DFT results

TiRhAs in Pnma / r2SCAN+rVV10 / V/N 14.8 Å^3/atom [experiment: volume 14.88 Å³/atom (diffraction)]
Sr2FeAlO5 in Ima2 / r2SCAN+U / compression modulus 132 GPa